Calculated properties

Ru2Pt (space group P-3m1); PET-OMAD-S (machine-learned potential); mean atomic volume 13.9 A^3/atom
delafossite CuInO2 (space group R-3m), at 6 GPa; DFT (PBE); lowest ω_opt(Γ) (< 0 if imaginary) 120.4 cm⁻¹
CdPb2S2Se (space group I4/mmm); DFT (LDA); density of states N(E) averaged over approximately E_F ± 0.2 eV 0.028 states/eV per atom
Rb2Sb2Al2O7 (space group P-3m1), on the lattice of K2Sb2Al2O7; rev-vdW-DF2; average electron effective mass 0.69 m₀
Li2ZrN2 (space group P-3m1), +0.8% biaxial strain in the (0001) plane; DFT (PBEsol); hole effective mass m_h* harmonically averaged over directions 0.491 m₀; Voigt–Reuss–Hill shear modulus 116.9 GPa; Young's modulus (Voigt–Reuss–Hill average) 272.2 GPa; second-order elastic constant C11 351.2 GPa; second-order elastic constant C12 60.76 GPa
fluorite-type LuH2 (space group Fm-3m), +0.75% biaxial strain in the (001) plane; DFT (r2SCAN); ρ(300 K) 14.4 μΩ-cm [experimental value: unstrained LuH2 (cubic fluorite, Fm-3m): resistivity = 9.3 μΩ cm (295 K, four-probe resistivity)]
CdMgS2 (space group P3m1); WC; mean atomic volume 23.6 A^3/atom
zinc-blende HgSe (space group F-43m); PBE0 (remark: doubtful: the k-mesh, or the interpolation on it, may be too coarse); calculated band gap 0.54 eV [experimental value: band gap = 0.0 eV (zero-gap material)]
InAlP2 (space group P3m1); DFT (r2SCAN); hole effective mass m_h* harmonically averaged over directions 0.336 m₀
ZrAg2Zn (space group Fm-3m); PET-OMAD-S (machine-learned potential) (remark: without LO-TO splitting); highest Γ-point phonon frequency 185 cm⁻¹
delafossite CuGaO2 (space group R-3m), +2.4% uniaxial strain along [0001]; DFT (LDA); average electron effective mass 0.44 m₀
Al3Cu (space group Pm-3m); DFT (r2SCAN); density of states N(E) averaged over approximately E_F ± 0.4 eV 0.346 states/eV per atom
gamma-TiCu (space group P4/nmm), -3.6% biaxial strain in the (110) plane, other dimensions held; DFT (PBEsol); nearest-neighbor distance averaged over all atoms 2.475 Å; d_min(Ti–first shell) 2.510 Å; maximum first-shell Ti–neighbour separation r_max 3.023 Å
YVO4 (space group I41/amd); DFT (PBEsol); cell length a 7.108 Å; length of lattice vector c 6.246 Å; volumetric mass density 4.290 g/cm^3; nearest-neighbor distance averaged over all atoms 1.806 Å [experimental value: a = 7.105, c = 6.29 Å (wakefieldite), density = 4.22 g/cm³ (298 K)]
ZrTa3C4 (space group Pm-3m); DFT (PBEsol); isotropic aggregate V_P 7.036 km s⁻¹; transverse elastic wave velocity in the polycrystal 4.250 km s⁻¹; Debye temperature from elastic constants 622.7 K
LaPb3 (space group Pm-3m), at 2 GPa; DFT (PBEsol); mean atomic volume 28.1 A^3/atom [experimental value: LaPb3 (Pm-3m) at ambient pressure: volume = 30.16 Å³/atom (diffraction)]
α-CsCl; DFT (PBEsol); mean atomic volume 33.7 A^3/atom [experimental value: volume = 34.84 Å³/atom (diffraction)]
LuCuS2 (space group P3m1); revPBE; mean atomic volume 20.4 A^3/atom [experimental value: LuCuS2 (Pnma): volume = 20.06 Å³/atom (diffraction)]
Ta (space group Im-3m); DFT (PBEsol); cell length a 3.280 Å; volumetric mass density 17.03 g/cm^3; nearest-neighbor distance averaged over all atoms 2.841 Å; d_min(Ta–first shell) 2.841 Å; maximum first-shell Ta–neighbour separation r_max 2.841 Å [experimental value: a = 3.296 Å (bcc), density = 16.6 g/cm³ (cubic)]
TiNbC (space group R3m); DFT (PBEsol); (ρλ)_avg over directions 10.05 10⁻¹⁶ Ω m²; ρλ figure of merit for basal-plane transport 11.29 10⁻¹⁶ Ω m²; bulk resistivity × MFP, c direction 8.237 10⁻¹⁶ Ω m²; polycrystalline Poisson's ratio ν (Hill average) 0.416
LiF (space group Fm-3m), +1.5% uniaxial strain along [001], other dimensions held; DFT (PBEsol); calculated lowest direct bandgap 8.885 eV [experimental value: unstrained LiF (Fm-3m): band gap = 13.7 eV (single crystal, direct)]
SrCaS2 (space group P4/mmm); DFT (PBEsol); mean atomic volume 24.6 A^3/atom
C15 HfW2 (space group Fd-3m), +1% uniaxial strain along [111]; DFT (PBEsol); ρ(300 K) 11.1 μΩ-cm
NiSi3P4 (space group I-42m), -3% biaxial strain in the (001) plane; DFT (PBEsol) (remark: without LO-TO splitting); highest Γ-point phonon frequency 523 cm⁻¹